{"formula": "ordered Ga₀.₅Al₀.₅As₀.₅Sb₀.₅", "sg": "R3m", "case": "(112̄0) slab, film thickness 8.3 Å", "xc": "LDA", "conduction band minimum below the vacuum level [eV]": 4.35}
{"formula": "rock-salt HfN", "sg": "Fm-3m", "xc": "MS2", "average volume per atom [Å^3/atom]": 11.4, "measured": "volume 11.53 Å³/atom (diffraction)"}
{"formula": "ordered VAs₀.₅P₀.₅", "sg": "Amm2", "xc": "LAK", "remark": "doubtful: it includes the strain energy of another functional's geometry", "energy of mixing ΔE_mix (reference states: VP and VAs, both in space group P63/mmc) [meV atom⁻¹]": 7.765}
{"formula": "Ga₄C₃", "sg": "R3̄m", "case": "(112̄0) slab, film thickness 8.4 Å", "xc": "GGA-PBE", "ionization potential (IP) [eV]": 4.43}
{"formula": "ordered MoGe₀.₅Si₁.₅", "sg": "Amm2", "case": "(0 1 0) slab, film thickness 4.6 Å", "xc": "r²SCAN", "electron work function [eV]": 4.24}
{"formula": "ordered In₀.₅Al₀.₅S", "case": "2D sheet", "xc": "GGA-PBEsol", "remark": "doubtful", "ionization potential (IP) [eV]": 6.71}
{"formula": "Hf₃S₃Te₂Se", "case": "2D sheet", "xc": "CHGNet 0.3.0 (machine-learned potential)", "mean in-plane stiffness (2D Young's modulus) [N/m]": 28.03}
{"formula": "TaSiC₂", "sg": "R3m", "xc": "PET-MAD-S 1.6 (machine-learned potential)", "lowest optical phonon frequency at Γ (imaginary shown as negative) [cm^-1]": 179.7}
{"formula": "Nb₂S₅", "sg": "Pmmn", "case": "2D sheet, 2-layer-thick film", "xc": "r²SCAN+rVV10", "cleavage energy E_cl [J m-2]": 0.25}
{"formula": "ordered CdSe₀.₁₂₅S₀.₃₇₅Te₀.₅", "sg": "P3m1", "xc": "GGA-PBEsol", "heat of formation [eV/atom]": -0.45}
{"formula": "ordered Mg₀.₅Zn₀.₅O", "sg": "Cmmm", "case": "in-plane biaxial strain of +1.6%, (001)-oriented, i.e. {001} in the tetragonal setting", "xc": "LDA", "calculated largest gap near E_F [eV]": 1.965, "calculated E_LUMO − E_HOMO [eV]": 1.965, "measured": "Mg0.5Zn0.5O (alloy): band gap 4.5 eV (film, metastable solid solution)"}
{"formula": "ordered Hf₀.₅Ti₀.₅Se₂", "sg": "C2/m", "case": "2D sheet, 3-layer-thick film", "xc": "LDA", "remark": "doubtful", "electronic density of states near the Fermi level (within about 0.2 eV) [states/eV per atom]": 0.190}
{"formula": "ordered AlSb₀.₅As₀.₅", "sg": "P4̄m2", "xc": "r²SCAN", "average volume per atom [Å^3/atom]": 26.1}
{"formula": "rubidium hexafluorostannate(IV)", "sg": "P3̄", "case": "neutral Rb vacancy (VRb), 27-atom supercell", "xc": "GGA-PBE", "total magnetic moment per cell [μB]": 1, "maximum atom-resolved spin moment [μB]": 0.055}
{"formula": "ZrVSi₂", "sg": "Pmn2₁", "case": "(1 0 0) slab, film thickness 3.7 Å", "xc": "GGA-PBE", "electron work function [eV]": 3.99}
{"formula": "K2NbSbO6", "sg": "Fm-3m", "case": "Hf substituting for Nb, 1 in 4", "xc": "PET-OMAD-S (machine-learned potential)", "substitution energy [eV]": -1.00}